Q: What does PBE give for GaAlSbBi (P3m1) (-1.5% biaxial strain parallel to (0001))?
A: The energy difference ΔE with respect to the unstrained lattice is 4.604 meV/atom and the mean in-plane stress (negative in compression) is -1.550 GPa.

Q: What does RPBE give for Pt3NiGeSi3 (Pm) (-1% [100] uniaxial strain)?
A: The density of states N(E) averaged over approximately EF ± 0.2 eV is 0.281 states/eV per atom.

Q: What does PBE+D3(BJ) give for GaNbS4 (P-6m2)?
A: The ρ is 4.402 g cm⁻³, the average distance from each atom to its closest neighbor is 2.460 Å, the lattice parameter a is 3.378 Å, the c-axis length is 11.11 Å and the avg. NN distance at the Ga site (6 neighbors) is 2.442 Å.

Task: estimate the SevenNet-0 (machine-learned potential) result for HfSnSi2O8 (I-4m2) (remark: without LO-TO splitting).
Answer: highest-frequency Γ mode without LO–TO splitting 967 cm^-1

Q: What does HSE06@PBE give for CdZnS2 (P3m1) (under uniaxial strain of +1.5% in the [1-100] direction, other dimensions fixed)?
A: The calculated minimum vertical band gap is 2.216 eV.

Task: estimate the BLYP result for O3-LiCoO2.
Answer: volume per atom 8.6 Å^3/atom
Experimentally, LiCoO2 (R-3m) has a volume of 8.04 Å³/atom (298 K, diffraction).

Task: estimate the PBE result for Li2In2SiGe3O12 (P1).
Answer: ρ 4.565 g cm⁻³, average distance from each atom to its closest neighbor 1.793 Å, lattice parameter a 5.579 Å, b 6.844 Å, c-axis length 6.922 Å and avg. NN distance at the In site (6 neighbors) 2.205 Å

Q: What does SevenNet-l3i5 (machine-learned potential) give for Cd2ZnF6 (P-3m1)?
A: The lowest ω_opt(Γ) (< 0 if imaginary) is 35.94 cm^-1.